Calculated properties

With PBEsol, we obtain for Cu2Rh3Lu3Mg [Amm2, no. 38] (+1.6% biaxial strain in the (001) plane, other dimensions held) an electronic density of states near the Fermi level (within about 0.2 eV) of 0.431 states/eV per atom, an E(ε) − E(0) of 6.609 meV per atom and a mean in-plane stress σ∥ (positive = tensile) of 3.805 GPa.
With r²SCAN, we obtain for Zn2GdSiGe [P4/mmm, no. 123] an electronic density of states near the Fermi level (within about 0.4 eV) of 0.316 states/eV per atom, a DOS spin polarization near EF of -9.13 % and a highest spin moment of any atom of 6.842 μB.
Calculations on Hf2CaBa3O8 [P-3m1, no. 164] with r2SCAN0 yield a theoretical E_gap of 6.31 eV.
With r²SCAN, we obtain for AgAu [R-3m, no. 166] an aggregate compressional wave velocity VP of 3.371 km/s, a vt (polycrystal) of 1.353 km/s and a Debye temperature derived from elastic moduli of 176.2 K.
Calculations on AgSmTe2 [R-3m, no. 166] with PBEsol+SOC yield an electronic density of states near the Fermi level (within about 0.2 eV) of 2.601 states/eV per atom, a highest spin moment of any atom of 5.308 μB and a maximum absolute local orbital moment of 1.982 μB.
With mBEEF, we obtain for SbSe2 [P-3m1, no. 164] (remark: doubtful: it includes the strain energy of another functional's geometry) a heat of formation of -0.07 eV/atom.
With r2SCAN+D3(BJ), we obtain for AlGa7S8 [P3m1, no. 156] (+2% biaxial strain in the (0001) plane, other dimensions held) a conduction-band effective mass of 0.63 m_0.
Calculations on hafnium germanate [Pmmn, no. 59] with r²SCAN yield a volume of 10.6 Å3/atom. As measured, HfGeO4 (I41/a) has a volume of 10.34 Å³/atom (diffraction).
Calculations on strontium aluminum niobate [P4/mmm, no. 123] (P4/mmm order with 33% unlike pairs) with vdW-DF2 (remark: doubtful: it includes the strain energy of another functional's geometry) yield a total-energy difference E − E(ordered Fm-3m) of 52.09 meV per atom.
Calculations on MgLiBN2 [I-4m2, no. 119] with r²SCAN yield a heat of formation of -1.08 eV/atom.
Calculations on NiRh3 [P6_3/mmc, no. 194] (at 8 GPa) with vdW-DF-cx yield an electronic density of states near the Fermi level (within about 0.2 eV) of 1.735 states/eV per atom, a DOS spin polarization near EF of -2.62 % and a highest spin moment of any atom of 0.672 μB.
With PBEsol, we obtain for MnMgO3 [Cmcm, no. 63] (remark: not the ground state) a magnetization M of 0.60 Bohr magnetons per atom.